Compound; Method; Average volume per atom [A^3/atom]; expt.
palladium; r2SCAN; 14.9; volume = 14.71 Å³/atom (diffraction)